{"formula": "BaZrO3", "sg": "I4/mcm", "xc": "r2SCAN", "calculated widest band gap in the vicinity of the Fermi level [eV]": 3.844, "calculated HOMO-LUMO energy gap ΔE_HL [eV]": 3.844, "expt.": "BaZrO3 (cubic perovskite, Pm-3m): band gap = 4.8 eV (powder, UV-visible spectroscopy)"}
{"formula": "Al9BaPd2", "sg": "P6/mmm, No. 191", "case": "neutral missing Pd atom (VPd), 24-atom host supercell", "xc": "HSE06", "average DOS within approximately ±0.4 eV of the Fermi level [states/eV per atom]": 0.278}
{"formula": "LaY4As5", "sg": "C2/m", "xc": "MACE-MPA-0 (machine-learned potential)", "bulk modulus B_0 [GPa]": 72}
{"formula": "Al8Mo3W3", "sg": "Amm2, No. 38", "xc": "MS-PBEl", "remark": "doubtful: it includes the strain energy of another functional's geometry", "ΔH_mix relative to W3Al4 (I4/mmm) and Mo3Al4 (I4/mmm) [meV/atom]": -0.930}
{"formula": "Tl2InN3O6", "sg": "C2", "xc": "r2SCAN", "calculated density [g/cm^3]": 5.669, "average nearest-neighbor distance ⟨d_NN⟩ [Å]": 1.646, "unit cell dimension a [Å]": 9.670, "unit-cell parameter b [Å]": 5.523, "c lattice constant [Å]": 7.258, "conventional unit cell angle β [degrees]": 91.03}
{"formula": "V3CoNi2", "sg": "P4/mmm", "case": "(110) surface, 3.5 Å film", "xc": "PBEsol", "work function φ [eV]": 4.41}
{"formula": "AlCaGaZn2", "sg": "Imm2, No. 44", "case": "(100) slab, 8.1 Å thick", "xc": "r2SCAN", "average nearest-neighbor distance ⟨d_NN⟩ [Å]": 2.635, "extent of the slab's atomic coordinates along the surface normal [Å]": 6.441, "shortest interatomic contact [Å]": 2.455}
{"formula": "fergusonite GdNbO4", "case": "Pt-for-Nb substitution (PtNb), sublattice concentration 1/4", "xc": "r2SCAN", "calculated widest band gap in the vicinity of the Fermi level [eV]": 1.650, "calculated HOMO-LUMO energy gap ΔE_HL [eV]": 0.504, "expt.": "undoped GdNbO4 (monoclinic fergusonite, C2/c): band gap = 4.93 eV (powder, UV-vis diffuse reflectance)"}
{"formula": "PtSe8Sn2Zr", "sg": "C2, No. 5", "case": "2D form, 2L", "xc": "BEEF-vdW", "hole effective mass (harmonic mean over directions) [m_e]": 0.546}
{"formula": "Bi2O10Se3", "sg": "C2/c, No. 15", "xc": "r2SCAN", "remark": "doubtful: it includes the strain energy of another functional's geometry", "ΔH_f [eV per atom]": -1.04}
{"formula": "Cu3NiTe4", "sg": "P-43m, No. 215", "xc": "HSE06", "average DOS within approximately ±0.4 eV of the Fermi level [states/eV per atom]": 0.546}
{"formula": "AsC2SeTi4", "sg": "P-6m2, No. 187", "case": "neutral missing Ti atom (VTi) (site 1 of 2), 32-atom host supercell", "xc": "r2SCAN", "average DOS within approximately ±0.4 eV of the Fermi level [states/eV per atom]": 0.454}
{"formula": "AgLa2NiZn", "sg": "P21/m, No. 11", "xc": "HSE06", "calculated band-gap energy [eV]": 0.00}
{"formula": "YAuAl", "sg": "Pnma", "xc": "LDA", "average DOS within approximately ±0.4 eV of the Fermi level [states/eV per atom]": 0.560}
{"formula": "AlAuNb", "sg": "P-6m2, No. 187", "xc": "r2SCAN", "ΔH_f [eV per atom]": -0.29}
{"formula": "LaPdSi", "sg": "P63/mmc, No. 194", "case": "As-for-Si substitution (AsSi), sublattice concentration 1/8", "xc": "PBEsol", "energy of substitution [eV]": -1.03}
{"formula": "NbMo6", "sg": "R-3m", "xc": "LDA", "average DOS within approximately ±0.2 eV of the Fermi level [states/eV per atom]": 0.532}
{"formula": "N2OTaY", "sg": "Pnma, No. 62", "case": "(100) slab, 8.5 Å thick", "xc": "HISS+SOC", "calculated smallest valence-to-conduction band gap at the same k-point [eV]": 3.222, "expt.": "bulk N2OTaY (alloy, Pnma): band gap = 2.1 eV (diffuse reflectance)"}
{"formula": "Ca2ZnGa4Al3", "sg": "P-4m2", "xc": "vdW-DF3-opt1", "average DOS within approximately ±0.4 eV of the Fermi level [states/eV per atom]": 0.228}
{"formula": "Al4Ga3N7", "sg": "Cm, No. 8", "case": "Ge-for-Ga substitution (GeGa) (site 1 of 3), sublattice concentration 1/6", "xc": "r²SCAN+rVV10", "energy of substitution [eV]": 2.79}
{"formula": "BaCaIrGa", "sg": "R3m", "xc": "PBEsol", "second-order elastic constant C13 [GPa]": 10.93, "second-order elastic constant C33 [GPa]": 21.36, "second-order elastic constant C44 [GPa]": 4.66, "isotropic Poisson ratio (VRH)": 0.357, "v_L (polycrystal) [km s⁻¹]": 2.523, "aggregate shear-wave velocity V_S [km s⁻¹]": 1.192}
{"formula": "BaAu6Ge", "sg": "R-3m", "xc": "PBEsol", "lowest optical phonon frequency at Γ (imaginary shown as negative) [1/cm]": 38.94}
{"formula": "tetragonal OSZr", "case": "neutral missing Zr atom (VZr), relative to the pure elements, supercell of 24 atoms", "xc": "PBEsol", "defect formation energy [eV]": 10.45}
{"formula": "CuPt3Sc2Si4", "sg": "P-4m2, No. 115", "case": "neutral missing Pt atom (VPt) (12-fold site), relative to the pure elements, supercell of 40 atoms", "xc": "HSE06", "remark": "doubtful: it includes the strain energy of another functional's geometry", "defect formation energy [eV]": 2.99}